[HSE06] Zr2ON2 (space group Ibca): calculated bandgap = 2.8 eV
[r²SCAN+rVV10] stannite Ag2CdGeSe4: calculated bandgap = 0.3 eV
[HSE06] cubic Ba4Ga3TcO12 (barium gallium technetium oxide) (space group Im-3m, #229): calculated bandgap = 1.4 eV
[PBEsol] Zr3NiPt2In2Te (space group Imm2): calculated bandgap = 0.4 eV
[r²SCAN+rVV10] trigonal NaZr2CH2 (space group P-3m1, #164): calculated bandgap = 0.0 eV
[r²SCAN+rVV10] trigonal Ca2LaN2 (calcium lanthanum nitride) (space group P-3m1, #164): calculated bandgap = 0.0 eV
[HSE06+D3] Cd5Se4S (space group P3m1): calculated bandgap = 1.6 eV
[HSE06] Pb2ZrTcO6 (space group P21/c): calculated bandgap = 2.3 eV
[MS2] Mg5InSb4 (space group P-3m1): calculated bandgap = 0.0 eV
[r²SCAN+rVV10] Na17CaMg18RhBi17 (space group Pmm2): calculated bandgap = 0.1 eV
[HSE06] orthorhombic SrCaSi (strontium calcium silicide) (space group Pnma, #62): calculated bandgap = 0.8 eV
[HSE06] monoclinic O11 S2 V2 (space group C2, #5): calculated bandgap = 2.5 eV
[r2SCAN] MgHf2N3 (space group Immm): calculated bandgap = 0.0 eV
[r2SCAN] orthorhombic Ti7MoN8 (titanium molybdenum nitride) (space group Cmmm, #65): calculated bandgap = 0.0 eV
[HSE06] triclinic Tl2Hf2O5 (thallium hafnium oxide) (space group P-1, #2): calculated bandgap = 2.3 eV
[HSE06] tetragonal zinc cyanamide (ZnCN2) (space group I-42d, #122): calculated bandgap = 4.9 eV; vs experiment: band gap = 4.32 eV (indirect gap)